Computed values

Calculations on LaLuAl₂O₆ (P4/mmm, No. 123) (at p = 2 GPa) with DFT (PBE) yield a lattice parameter along the a axis of 5.286 angstrom, a c-axis length of 3.720 angstrom, a ρ of 7.408 g/cc, a ⟨dNN⟩ of 2.016 angstrom, a shortest La–neighbor distance in the first coordination shell of 2.643 angstrom and a distance from lanthanum to the furthest atom in its first coordination sphere of 2.672 angstrom.

Calculations on ZnSnO₃ (zinc metastannate) (C2/m, No. 12) (-1.5% axial strain in the [001] direction) with DFT-LDA yield a lattice parameter along the a axis of 12.79 angstrom, a b-axis lattice constant of 3.219 angstrom, a c-axis length of 5.894 angstrom, a ρ of 6.525 g/cc, a ⟨dNN⟩ of 1.938 angstrom and a shortest Zn–neighbor distance in the first coordination shell of 1.894 angstrom.

Calculations on MnP-type platinum monogermanide (Pnma, No. 62) with r2SCAN meta-GGA yield a lattice parameter along the a axis of 5.774 angstrom, a b-axis lattice constant of 3.719 angstrom, a c-axis length of 6.117 angstrom, a ρ of 13.54 g/cc, a ⟨dNN⟩ of 2.484 angstrom and a shortest Ge–neighbor distance in the first coordination shell of 2.484 angstrom. As measured, it has a = 5.732, b = 3.701, c = 6.088 Å (diffraction, on the paper's own axes).

Calculations on ZrTa2TiSi4 (Pmmm) (at 1.5 GPa) with DFT (PBEsol) yield a lattice parameter along the a axis of 3.613 angstrom, a b-axis lattice constant of 4.550 angstrom, a c-axis length of 7.520 angstrom, a ρ of 8.239 g/cc, a ⟨dNN⟩ of 2.585 angstrom and a shortest Ta–neighbor distance in the first coordination shell of 2.587 angstrom.

Calculations on beta-tin monoselenide (ε_biax = -2% in the (010) plane) with rev-vdW-DF2 yield a lattice parameter along the a axis of 4.176 angstrom, a b-axis lattice constant of 11.86 angstrom, a c-axis length of 4.193 angstrom, a ρ of 6.322 g/cc, a ⟨dNN⟩ of 2.762 angstrom and a shortest Se–neighbor distance in the first coordination shell of 2.762 angstrom. Experimentally, unstrained SnSe (Pnma) has a density of 6.13 g/cm³.

With DFT (PBEsol), we obtain for WVO₄ (Immm, No. 71) a lattice parameter along the a axis of 5.605 angstrom, a b-axis lattice constant of 6.572 angstrom, a c-axis length of 6.753 angstrom, a ρ of 7.978 g/cc and a ⟨dNN⟩ of 1.935 angstrom.

With r2SCAN meta-GGA, we obtain for orthorhombic nickel monosilicide (Pnma, No. 62) a lattice parameter along the a axis of 5.130 angstrom, a b-axis lattice constant of 3.329 angstrom, a c-axis length of 5.573 angstrom, a ρ of 6.057 g/cc, a ⟨dNN⟩ of 2.264 angstrom and a shortest Si–neighbor distance in the first coordination shell of 2.264 angstrom. As measured, NiSi (Pnma) has a = 5.18, b = 3.34, c = 5.62 Å (diffraction, on the paper's own axes) and a density of 5.86 g/cm³ (B31 (MnP type)).

Calculations on HfSn₃S₂Se₆ (P3m1, No. 156) (ε_biax = +1.6% in the (0001) plane) with PBE+D3(BJ) yield a lattice parameter along the a axis of 3.831 angstrom, a c-axis length of 23.64 angstrom, a ρ of 5.929 g/cc, a ⟨dNN⟩ of 2.684 angstrom, a shortest Sn–neighbor distance in the first coordination shell of 2.634 angstrom and a distance from tin to the furthest atom in its first coordination sphere of 2.729 angstrom.

With r2SCAN meta-GGA, we obtain for wurtzite InP (P63mc) (+2% uniaxial strain along [0001]) a lattice parameter along the a axis of 4.152 angstrom, a c-axis length of 6.982 angstrom, a ρ of 4.645 g/cc, a ⟨dNN⟩ of 2.561 angstrom, a shortest In–neighbor distance in the first coordination shell of 2.561 angstrom and a distance from indium to the furthest atom in its first coordination sphere of 2.590 angstrom. Experiment gives InP (P63mc) a = 4.142, c = 6.801 Å (nanostructure, X-ray diffraction). Experiment gives unstrained InP (F-43m) a density of 4.787 g/cm³ (300 K).

Calculations on AuTlAsCl (P3m1) (at 4 GPa) with rev-vdW-DF2 yield a lattice parameter along the a axis of 4.224 angstrom, a c-axis length of 6.937 angstrom, a ρ of 7.928 g/cc, a ⟨dNN⟩ of 2.645 angstrom, a shortest Cl–neighbor distance in the first coordination shell of 2.830 angstrom and a distance from chlorine to the furthest atom in its first coordination sphere of 2.830 angstrom.

Calculations on ordered Mg₀.₂₅Cd₀.₂₅Zn₀.₅O (P3m1, No. 156) with DFT (PBEsol) yield a lattice parameter along the a axis of 3.309 angstrom, a c-axis length of 10.86 angstrom, a ρ of 5.346 g/cc and a ⟨dNN⟩ of 1.990 angstrom.

With DFT (PBE), we obtain for CrVS₄ (Imma, No. 74) (at p = 2 GPa) a lattice parameter along the a axis of 6.445 angstrom, a b-axis lattice constant of 6.875 angstrom, a c-axis length of 9.184 angstrom, a ρ of 3.774 g/cc, a ⟨dNN⟩ of 2.343 angstrom and a ⟨d⟩ from the S site to its 3 NNs of 2.347 angstrom.

With DFT (PBE), we obtain for CrMn₄Co₁₀Ge₅ (R3̄m, No. 166) a lattice parameter along the a axis of 4.054 angstrom and a c-axis length of 49.64 angstrom.

With DFT (PBEsol), we obtain for MnPtTe₂ (Imm2, No. 44) a lattice parameter along the a axis of 4.110 angstrom, a b-axis lattice constant of 10.96 angstrom, a c-axis length of 7.502 angstrom, a ρ of 9.927 g/cc, a ⟨dNN⟩ of 2.736 angstrom and a shortest Mn–neighbor distance in the first coordination shell of 2.694 angstrom.

Calculations on Bi₃Sb₅ (R3m, No. 160) with DFT (PBE) yield a lattice parameter along the a axis of 8.927 angstrom, a c-axis length of 11.79 angstrom, a ρ of 7.568 g/cc and a ⟨dNN⟩ of 2.984 angstrom.

With DFT (PBE), we obtain for pyrargyrite (silver thioantimonite) (R3c, No. 161) (at p = 2 GPa) a lattice parameter along the a axis of 10.78 angstrom, a c-axis length of 9.208 angstrom, a ρ of 5.825 g/cc, a ⟨dNN⟩ of 2.437 angstrom, a shortest S–neighbor distance in the first coordination shell of 2.426 angstrom and a distance from sulfur to the furthest atom in its first coordination sphere of 2.501 angstrom. Experiment gives Ag3SbS3 (R3c) at ambient pressure a density of 5.85 g/cm³. Experiment gives Ag3SbS3 (pyrargyrite, R3c) at ambient pressure a = 11.052, c = 8.718 Å.

With r2SCAN meta-GGA, we obtain for HfTi3AlN3 (P-6m2) a lattice parameter along the a axis of 3.050 angstrom, a c-axis length of 23.67 angstrom, a ρ of 6.814 g/cc and a ⟨dNN⟩ of 2.215 angstrom.

With DFT (PBE), we obtain for Li4Au2GaPb (R3m) (-2% biaxial strain in the (10-10) plane) a lattice parameter along the a axis of 4.600 angstrom, a c-axis length of 22.39 angstrom, a ρ of 8.672 g/cc, a ⟨dNN⟩ of 2.664 angstrom, a shortest Ga–neighbor distance in the first coordination shell of 2.598 angstrom and a distance from gallium to the furthest atom in its first coordination sphere of 2.794 angstrom.

With DFT (PBEsol), we obtain for a sheet of AlN a lattice parameter along the a axis of 3.116 angstrom, a ⟨dNN⟩ of 1.799 angstrom, a z_max − z_min of the atomic positions of 0.000 angstrom, a shortest N–neighbor distance in the first coordination shell of 1.799 angstrom and a distance from nitrogen to the furthest atom in its first coordination sphere of 1.799 angstrom.

Calculations on CuIn₂Sn₂ (C2/c, No. 15) (-1.5% axial strain in the [010] direction) with DFT (PBEsol) yield a lattice parameter along the a axis of 6.231 angstrom, a b-axis lattice constant of 11.62 angstrom, a c-axis length of 6.233 angstrom, a ρ of 7.810 g/cc, a ⟨dNN⟩ of 2.717 angstrom and a shortest Sn–neighbor distance in the first coordination shell of 2.711 angstrom.

With DFT (PBE), we obtain for Y2Ru2GeSi (Pmn21) (+1% uniaxial strain along [100]) a lattice parameter along the a axis of 4.408 angstrom, a b-axis lattice constant of 7.026 angstrom, a c-axis length of 7.166 angstrom, a ρ of 7.193 g/cc, a ⟨dNN⟩ of 2.638 angstrom and a shortest Ge–neighbor distance in the first coordination shell of 2.548 angstrom.

With DFT (PBEsol), we obtain for ScAlCO (R3m, No. 160) (at p = 20 GPa) a lattice parameter along the a axis of 3.133 angstrom, a c-axis length of 16.43 angstrom, a ρ of 3.565 g/cc, a ⟨dNN⟩ of 1.885 angstrom and a ⟨d⟩ from the Sc site to its 4 NNs of 2.028 angstrom.

Calculations on ordered Al₀.₇₅Ga₀.₂₅Sb₀.₅As₀.₅ (Cmm2, No. 35) (ε_biax = +3.6% in the (001) plane) with DFT (PBEsol) yield a lattice parameter along the a axis of 8.664 angstrom, a b-axis lattice constant of 8.666 angstrom, a c-axis length of 5.706 angstrom, a ρ of 4.218 g/cc, a ⟨dNN⟩ of 2.561 angstrom and a shortest Sb–neighbor distance in the first coordination shell of 2.643 angstrom.

Calculations on Si₃CGe₂ (P3m1, No. 156) (ε_biax = -4.5% in the (0001) plane) with DFT (PBEsol) yield a lattice parameter along the a axis of 3.479 angstrom, a c-axis length of 9.365 angstrom, a ρ of 4.087 g/cc, a ⟨dNN⟩ of 2.125 angstrom, a shortest Ge–neighbor distance in the first coordination shell of 2.288 angstrom and a distance from germanium to the furthest atom in its first coordination sphere of 2.389 angstrom.

With DFT (PBEsol), we obtain for CdAl₃ (P6̄m2, No. 187) a lattice parameter along the a axis of 2.923 angstrom, a c-axis length of 9.524 angstrom, a ρ of 4.556 g/cc and a ⟨dNN⟩ of 2.846 angstrom.

Calculations on Ag₂CuSn (P3m1, No. 156) (at p = 2.5 GPa) with r2SCAN meta-GGA yield a lattice parameter along the a axis of 3.041 angstrom, a c-axis length of 8.794 angstrom, a ρ of 9.384 g/cc and a ⟨dNN⟩ of 2.722 angstrom.

Calculations on Hf₃Zr₆W₄Ni (P6₃/mmc, No. 194) with DFT (PBE) yield a lattice parameter along the a axis of 8.749 angstrom and a c-axis length of 8.535 angstrom.

Calculations on LaPd₂In (P6₃/mmc, No. 194) (at p = 4 GPa) with r2SCAN meta-GGA yield a lattice parameter along the a axis of 4.618 angstrom, a c-axis length of 9.203 angstrom, a ρ of 9.117 g/cc, a ⟨dNN⟩ of 2.835 angstrom, a shortest Pd–neighbor distance in the first coordination shell of 2.767 angstrom and a distance from palladium to the furthest atom in its first coordination sphere of 3.124 angstrom. When LaPd2In (P63/mmc) at ambient pressure is measured, a = 4.644, c = 9.354 Å (293 K, diffraction).

With rVV10, we obtain for GeBi₄Te₇ (P3̄m1, No. 164) (at p = 4 GPa) a lattice parameter along the a axis of 4.343 angstrom, a c-axis length of 23.43 angstrom, a ρ of 7.819 g/cc, a ⟨dNN⟩ of 3.063 angstrom, a shortest Te–neighbor distance in the first coordination shell of 2.993 angstrom and a distance from tellurium to the furthest atom in its first coordination sphere of 3.245 angstrom. Experiment gives GeBi4Te7 (GeSb4Te7 type, trigonal, P-3m1) at ambient pressure a = 4.36 Å. Experiment gives GeBi4Te7 (hexagonal, P-3m1) at ambient pressure a density of 7.61 g/cm³.

Calculations on SrPbTi₂O₆ (Fm3̄m, No. 225) with DFT (PBE) yield a lattice parameter along the a axis of 7.912 angstrom, a ρ of 6.525 g/cc and a ⟨dNN⟩ of 2.142 angstrom.

Calculations on RuCo₆ (Cmcm, No. 63) with DFT (PBEsol) yield a lattice parameter along the a axis of 7.003 angstrom, a b-axis lattice constant of 5.679 angstrom, a c-axis length of 8.040 angstrom, a ρ of 9.445 g/cc and a ⟨dNN⟩ of 2.320 angstrom.

Calculations on ZnGeTi₂O₆ (R3, No. 146) (ε_biax = -3% in the (0001) plane) with r2SCAN meta-GGA yield a lattice parameter along the a axis of 4.986 angstrom, a c-axis length of 15.35 angstrom, a ρ of 4.971 g/cc, a ⟨dNN⟩ of 1.906 angstrom, a shortest O–neighbor distance in the first coordination shell of 1.850 angstrom and a distance from oxygen to the furthest atom in its first coordination sphere of 2.011 angstrom.